Simulation summary

HISS gives the (10-10) surface plane of RaSr<sub>2</sub>S<sub>3</sub> in P-3m1 (thickness t = 11.3 Å) an ionization potential of 4.06 eV.
HSE03+SOC gives a (100) film of Sc3SiN (about 9 Å thick (on the ordered crystal's own axes), with Ga for the outermost Sc) an average DOS within approximately ±0.2 eV of the Fermi level of 0.440 states/eV per atom.
HSE06 predicts that Ga<sub>2</sub>Ti<sub>2</sub>O<sub>7</sub> in P2<sub>1</sub>/c has a calculated maximum gap around the Fermi energy of 5.210 eV and a calculated highest occupied to lowest unoccupied eigenvalue gap of 5.210 eV.
PBEsol gives the point defect Ga<sub>In</sub> in ScInMn<sub>2</sub>O<sub>6</sub> in R3 (1 out of 4) a net μ<sub>spin</sub> per cell of 32 Bohr magnetons and a maximum site-projected spin moment of 3.644 Bohr magnetons.
LDA gives the (1 1 0) surface plane of thortveitite-type manganese(II) pyroarsenate (thickness t = 10.4 Å) (remark: not the ground state) a net magnetization of 0.91 μ_B/atom.
PBEsol gives the neutral point defect V<sub>Hg</sub> in ordered Cd<sub>0.75</sub>Hg<sub>0.25</sub>Se in Pm (32-atom supercell, referenced to the pure elements) a formation energy of 2.44 eV.
r2SCAN gives the (100) surface of ZrCo2As2 in P4/nmm (7.9 Å film) (remark: doubtful) an E<sub>vac</sub> − E<sub>F</sub> of 4.39 eV.
SOGGA11 predicts that RbNa<sub>2</sub>Au<sub>3</sub>Bi<sub>2</sub> in R-3m (remark: doubtful: the gap is so narrow that the bands may be inverted) has a direction-averaged hole mass m<sub>h</sub> (harmonic mean) of 0.112 m_0.
r2SCAN gives the (1 1 1) surface plane of Sc<sub>6</sub>In<sub>2</sub>O in Fm-3m (thickness t = 5.1 Å) a specific surface energy of 1.30 J/m².
PBEsol gives FeMoCo<sub>16</sub> in C2/m a D<sub>calc</sub> of 9.505 g/cm³, an average nearest-neighbor distance of 2.423 Å, a lattice parameter a of 8.191 Å, a b-axis lattice constant of 7.412 Å, a unit-cell edge length c of 6.959 Å and a β (conventional cell) of 115.1 deg.
SevenNet-l3i5 (machine-learned potential) predicts that IrP<sub>2</sub> (iridium diphosphide) in P2<sub>1</sub>/c has a volume per atom of 15.5 Å^3/atom.
optB88-vdW predicts that the point defect Mg<sub>Zn</sub> (site 2 of 2) in Zn<sub>3</sub>Sn<sub>2</sub>O<sub>7</sub> in Cmc2<sub>1</sub> (1 out of 12) (remark: doubtful: it includes the strain energy of another functional's geometry) has a ΔE<sub>sub</sub> of -2.81 eV.
WC gives Li<sub>2</sub>TlICl<sub>2</sub> in I-42m an effective mass of electrons of 0.45 m_0.
r2SCAN gives Pt<sub>9</sub>CuZn<sub>2</sub> in P4/mmm an average DOS within approximately ±0.4 eV of the Fermi level of 0.736 states/eV per atom.
LDA (VWN) gives the point defect Nb<sub>Ta</sub> (site 3 of 3) in Ta<sub>6</sub>VC<sub>7</sub> in R-3m (16.7% Nb-doped) an average DOS within approximately ±0.4 eV of the Fermi level of 0.370 states/eV per atom.
r2SCAN predicts that Nb<sub>4</sub>MoSi<sub>3</sub> in C2/c has a lattice parameter a of 11.16 Å, a b-axis lattice constant of 9.968 Å and a unit-cell edge length c of 5.025 Å.
MACE-MPA-0 (machine-learned potential) gives SiO<sub>2</sub> (silicon dioxide) in Fd-3m a volume per atom of 17.3 Å^3/atom. Experimentally, SiO2 (Fd-3m) has a volume of 15.04 Å³/atom (diffraction).
r2SCAN predicts that the (1 1 0) surface plane of ordered Hf<sub>0.25</sub>Zr<sub>0.5</sub>Ti<sub>0.25</sub>N in P4mm (thickness t = 9.0 Å) has an E<sub>vac</sub> − E<sub>F</sub> of 2.00 eV.
LDA gives the (1 0 0) surface plane of ScCuB in Cmcm (thickness t = 6.8 Å) (remark: doubtful: it includes the strain energy of another functional's geometry) a specific surface energy of 2.47 J/m².
r2SCAN+rVV10 gives trigonal Cs2I6Th(10-10) in P-3m1 (t_film = 14.5 Å) an ionization potential of 5.80 eV.
r2SCAN+SOC gives a nanosheet of PtSSe in Pm (1 ML) a calculated E<sub>g</sub> (direct) of 1.690 eV.
HSE06 gives the (10-10) surface plane of Mg<sub>2</sub>IrAl<sub>3</sub> in P6<sub>3</sub>/mmc (thickness t = 9.1 Å) an average DOS within approximately ±0.2 eV of the Fermi level of 0.339 states/eV per atom.
r2SCAN gives a (110) film of Sr2PdCuAs4 (about 8 Å thick (on the ordered crystal's own axes), with Co for the outermost Pd) a calculated energy band gap of 0.00 eV.
HSE06 gives a (11-20) thin film of La<sub>2</sub>NiCuO<sub>6</sub> (ca. 11 Å thick) an average DOS within approximately ±0.2 eV of the Fermi level of 0.180 states/eV per atom.
BLYP gives the (110) surface of RhPdZnAl in P4mm (4.3 Å film) a calculated energy band gap of 0.00 eV.
HSE06 gives a (010) thin film of TiCoNi<sub>2</sub>Al<sub>2</sub> (around 12 Å in thickness, indices relative to the ordered structure's axes, outermost Al exchanged for Cu) a calculated energy band gap of 0.00 eV.
PBEsol gives Hf substituting for Sc in ScZrRh2 in P4/mmm (1 in 8) a ΔE<sub>sub</sub> of 0.35 eV.
HSE06 gives the (0 1 0) surface plane of La<sub>2</sub>OS<sub>2</sub> in Cmc2<sub>1</sub> (thickness t = 22.9 Å) a specific surface energy of 0.83 J/m².
PET-OMat-S (machine-learned potential) gives the point defect Si<sub>Ga</sub> in TlSe-type In<sub>0.5</sub>Ga<sub>0.5</sub>Te (1 out of 8) a ΔE<sub>sub</sub> of 0.88 eV.
r2SCAN+rVV10 predicts that the point defect Ni<sub>Fe</sub> in La<sub>2</sub>FeIn<sub>8</sub> in P4/mmm (1 out of 4) (remark: not the ground state) has a ΔE<sub>sub</sub> of -0.99 eV.
mTASK gives a neutral Ti-on-Sn antisite in MgTi2Sn in P4/mmm (32-atom cell) an average DOS within approximately ±0.4 eV of the Fermi level of 0.831 states/eV per atom.
r2SCAN predicts that K3Ag3As2 in R-3m has a volume per atom of 27.6 Å^3/atom. As measured, it has a volume of 27.64 Å³/atom (diffraction).